DFT results

r2SCAN gives SrSm2Al2O7 (I4/mmm) (remark: without LO-TO splitting) a highest-frequency Γ mode without LO–TO splitting of 721 cm^-1. HSEsol gives CdAuO2 (P-1) (remark: without LO-TO splitting) a highest-frequency Γ mode without LO–TO splitting of 673 cm^-1. r2SCAN gives double perovskite NiMnSc$_2$O$_6$ (remark: without LO-TO splitting) a highest-frequency Γ mode without LO–TO splitting of 682 cm^-1. r2SCANh gives SrZnB$_2$O$_5$ (C2) (remark: without LO-TO splitting) a highest-frequency Γ mode without LO–TO splitting of 1382 cm^-1. r2SCAN predicts that Ca2HfO4 (Pbam) (remark: without LO-TO splitting) has a highest-frequency Γ mode without LO–TO splitting of 665 cm^-1. r2SCAN predicts that Sr$_5$V$_3$O$_{13}$ (P6$_3$/m) (remark: without LO-TO splitting) has a highest-frequency Γ mode without LO–TO splitting of 903 cm^-1. r2SCAN+U predicts that stibivanite-2O (VSb$_2$O$_5$) (remark: without LO-TO splitting) has a highest-frequency Γ mode without LO–TO splitting of 1015 cm^-1. r2SCANh gives lithium metaborate (LiBO$_2$) (I$\bar{4}$2d) (remark: without LO-TO splitting) a highest-frequency Γ mode without LO–TO splitting of 984 cm^-1. HSE06 gives PbTi$_2$O$_6$ (Pbcn) (remark: without LO-TO splitting) a highest-frequency Γ mode without LO–TO splitting of 843 cm^-1. r2SCAN predicts that CaLaCrTiO$_6$ (Cm) (remark: without LO-TO splitting) has a highest-frequency Γ mode without LO–TO splitting of 773 cm^-1. r2SCANh gives Cu$_2$ZnSiTeSe$_3$ (P1) (remark: without LO-TO splitting) a highest-frequency Γ mode without LO–TO splitting of 392 cm^-1. HSE06 predicts that BaTiOF4 (Pbcm) (remark: without LO-TO splitting) has a highest-frequency Γ mode without LO–TO splitting of 874 cm^-1. r2SCAN gives VCoGe (F-43m) (remark: without LO-TO splitting) a highest-frequency Γ mode without LO–TO splitting of 300 cm^-1. r2SCAN+D4 predicts that GaGeTe (R-3m) (remark: without LO-TO splitting) has a highest-frequency Γ mode without LO–TO splitting of 297 cm^-1. In experiments on it, the highest zone-centre phonon is 296 cm⁻¹ (alpha, trigonal layered, 300 K, Raman scattering). HSE06 predicts that Pb$_4$Hf$_3$TiO$_{12}$ (Pm) (remark: without LO-TO splitting) has a highest-frequency Γ mode without LO–TO splitting of 794 cm^-1. r2SCANh predicts that TiSn$_2$O$_6$ (P4$_2$/mnm) (remark: without LO-TO splitting) has a highest-frequency Γ mode without LO–TO splitting of 793 cm^-1. r2SCANh predicts that BaSc2(SO3)4 (P-1) (remark: without LO-TO splitting) has a highest-frequency Γ mode without LO–TO splitting of 1082 cm^-1. HSE06 predicts that Bi$_4$O$_7$ (P$\bar{1}$) (remark: without LO-TO splitting) has a highest-frequency Γ mode without LO–TO splitting of 684 cm^-1. HSE06 predicts that Ba2SiTe4 (P21/m) (remark: without LO-TO splitting) has a highest-frequency Γ mode without LO–TO splitting of 372 cm^-1. r2SCAN gives ScInS$_3$ (Cmc2$_1$) (remark: without LO-TO splitting) a highest-frequency Γ mode without LO–TO splitting of 368 cm^-1. r2SCAN gives Cd$_2$SnGeP$_4$ (I$\bar{4}$) (remark: without LO-TO splitting) a highest-frequency Γ mode without LO–TO splitting of 365 cm^-1. r2SCANh gives CuZn$_3$InS$_5$ (P1) (remark: without LO-TO splitting) a highest-frequency Γ mode without LO–TO splitting of 352 cm^-1. r2SCAN predicts that Gd$_3$AlO$_6$ (Cmc2$_1$) (remark: without LO-TO splitting) has a highest-frequency Γ mode without LO–TO splitting of 744 cm^-1. r2SCAN predicts that cubic magnesium germanide (remark: without LO-TO splitting) has a highest-frequency Γ mode without LO–TO splitting of 264 cm^-1.